| Formula | Symmetry | Case | Functional | Remark | Result | observed |
|---|---|---|---|---|---|---|
| TiMoReS6 | Cm | at 4.5 GPa | r2SCAN+D3(BJ) | without LO-TO splitting | highest phonon wavenumber at q = 0 (without LO–TO splitting) 441 cm-1 | - |
| NiSi2 | Fm-3m | +2% biaxial strain in the (001) plane | DFT (r2SCAN) | - | in-plane ρλ product 13.17 10⁻¹⁶ Ω m²; ρλ product along [001] 15.37 10⁻¹⁶ Ω m²; elastic strain energy 5.416 meV/atom; avg. in-plane stress (+ = tension) 3.245 GPa | - |
| HfRuCuSi2 | I-4m2 | - | DFT (PBEsol) | - | E_form -0.59 eV/atom | - |
| wurtzite GaAs | P63mc | - | rMS-RPBEl | - | computed direct band gap 0.506 eV | GaAs (sphalerite, F-43m): band gap = 1.42 eV (298 K) |
| HfTiWSn | P4mm | - | DFT (LDA) | - | density of states within about 0.2 eV of the Fermi energy 0.560 states/eV per atom; avg. Fermi velocity vF 3.372 10⁵ m/s | - |
| In2AlSb3 | P3m1 | on the lattice of In2GaSb3 | DFT (PBEsol) | without LO-TO splitting | highest phonon wavenumber at q = 0 (without LO–TO splitting) 311 cm-1 | - |
| Na2AgAuTe2 | P-6m2 | - | LAK | - | V/N 28.4 Å^3/atom | - |
| FeCo3Ga4 | P4/mmm | - | HISS | doubtful | density of states within about 0.2 eV of the Fermi energy 0.201 states/eV per atom; spin polarization near the Fermi level -18.04 % | - |
| CsRbGeBr4 | I4mm | -1% biaxial strain in the (110) plane | DFT (r2SCAN) | - | lowest zone-center optical phonon frequency (negative if imaginary) -56.65 cm-1; direction-averaged optical dielectric constant 4.642; directionally averaged long-wavelength refractive index 2.154 | - |
| CuInSb | P4/nmm | - | MACE-MPA-0 (machine-learned potential) | - | arithmetic mean of the Voigt and Reuss shear moduli 11.69 GPa; Young's modulus (Voigt–Reuss–Hill average) 32.76 GPa; elastic stiffness coefficient c11 69.40 GPa; elastic stiffness coefficient c12 59.87 GPa; elastic stiffness coefficient c13 41.38 GPa; elastic stiffness coefficient c33 76.26 GPa | - |
| HgS | Pmmn | - | Stillinger-Weber (force field) | - | V/N 28.9 Å^3/atom | HgS (F-43m): volume = 25.05 Å³/atom (diffraction) |
| AsS2 | C2/m | - | r2SCAN+D3(BJ) | - | V/N 21.4 Å^3/atom | - |
| SrCuSn | P63/mmc | on the lattice of SrCuGe | HSE03 | - | computed electronic band gap 0.00 eV | - |
| AcCuTeO6 | P312 | +3.6% shear strain between [11-20] and [0001] | AM05 | - | computed electronic band gap 0.27 eV | - |
| HfRhPtGa | I-4m2 | - | DFT (PBEsol) | - | ρλ product along [001] 29.05 10⁻¹⁶ Ω m²; ν_VRH 0.373 | - |
| TaTiGe2Si2 | C2 | on the lattice of ZrTiGe2Si2 | AM05 | - | density of states within about 0.2 eV of the Fermi energy 0.343 states/eV per atom | - |